Fe4Ir2GaSi (space group P-4m2)
functional: HSE06
theoretical band gap: 0.00 eV

trigonal BAl3N3Sb (space group P3m1, #156)
functional: HSE06
theoretical band gap: 0.00 eV

monoclinic TaMnSe3 (space group P21/m, #11)
functional: HISS
theoretical band gap: 0.00 eV

Cr3Si-type V3Ge
functional: HSE06
theoretical band gap: 0.00 eV
measured: band gap 0 eV (A15, a metal, no gap)

monoclinic Bi4PtNi3Ti3 (space group Cm, #8)
functional: optB88-vdW
theoretical band gap: 0.30 eV

tetragonal BiCdBaF (space group P4/nmm, #129), same cell size and shape as BaMgBiF
functional: PBE0
theoretical band gap: 1.60 eV

hexagonal Al2Mn6ScGe4 (space group P-6m2, #187), spin polarisation off
functional: TASK
theoretical band gap: 0.00 eV

Na3LuCl6 (space group R3)
functional: r2SCAN
theoretical band gap: 6.23 eV

cubic CoIrScGe (space group F-43m, #216), under 5 GPa pressure
functional: PBEsol+DMFT
theoretical band gap: 0.00 eV

rhombohedral LiH3N3C3Se3Cl (space group R3m, #160), under 8 GPa pressure
functional: TASK
theoretical band gap: 1.11 eV

orthorhombic GaFe2AgTe4 (space group Aem2, #39)
functional: PBEsol+DMFT
remark: not the ground state
theoretical band gap: 0.00 eV

monoclinic Pd5Re3 (space group P2/m, #10), same cell size and shape as Mn3Pd5
functional: HSE06
theoretical band gap: 0.00 eV

monoclinic PtNiNa4Se4 (space group Cm, #8)
functional: HSEsol
theoretical band gap: 1.59 eV

trigonal TiNb2Ba3O9 (space group P-3m1, #164), under 20 GPa pressure
functional: HSE06
theoretical band gap: 0.00 eV

C7H6P2 (space group P21)
functional: DD-RSH-CAM
theoretical band gap: 4.27 eV

orthorhombic MnSO4 (space group Cmcm, #63)
functional: HSE06
theoretical band gap: 4.83 eV

tetragonal MnVCaP2 (space group I-4m2, #119)
functional: HSE06
remark: doubtful
theoretical band gap: 0.00 eV

tetragonal Hf3Ba4O10 (space group I4/mmm, #139), -3% strain along the [001] axis, no transverse cell relaxation
functional: LAK
theoretical band gap: 4.36 eV

orthorhombic CdSnPbSe3 (space group Imm2, #44), same cell size and shape as PbSnZnSe3
functional: PBEsol
theoretical band gap: 0.00 eV

monoclinic Al5NAs2Sb2 (space group Cm, #8), under 2 GPa pressure
functional: PBEsol+SOC
theoretical band gap: 0.00 eV

orthorhombic PbClI (space group Pnma, #62)
functional: HSE06@PBE
theoretical band gap: 3.54 eV

tetragonal Ge9Sn (space group I-4, #82)
functional: GFN1-xTB (tight binding)
theoretical band gap: 0.00 eV
measured: Ge0.9Sn0.1 (alloy, Fd-3m): smallest direct gap 0.53 eV (film, 59 nm, 82 K, photovoltage spectroscopy)

tetragonal TiZrHf6N2 (space group P4/mmm, #123)
functional: r2SCAN+D3(BJ)
theoretical band gap: 0.00 eV

Ir3Co4Pt (space group P4mm)
functional: r2SCAN
theoretical band gap: 0.00 eV

GeBiTe3 (space group P-31m)
functional: r2SCANh
theoretical band gap: 0.86 eV

monoclinic AuAgK2Rb2P2 (space group Pm, #6)
functional: HSE06
theoretical band gap: 1.71 eV

triclinic PtNi3La4O10 (space group P-1, #2), -3% equibiaxial strain in (001)
functional: r2SCAN
theoretical band gap: 0.78 eV

orthorhombic Ga2Pt4ScMg (space group Amm2, #38)
functional: r2SCAN
theoretical band gap: 0.00 eV

Pt4Cu3 (space group I4/mmm), on the lattice of Au4Cu3
functional: HSE06
remark: doubtful: it relaxed to a cell whose proportions differ from the given one's by over 8%
theoretical band gap: 0.00 eV

BaCu2FeS4 (space group I-42m)
functional: PBEsol
theoretical band gap: 0.00 eV

hexagonal SnInTa4C2 (space group P-6m2, #187)
functional: HSE06
theoretical band gap: 0.00 eV

triclinic C32H26N2O4 (space group P-1, #2)
functional: HSE06+D3(BJ)
remark: doubtful: the cell isn't fully relaxed
theoretical band gap: 1.50 eV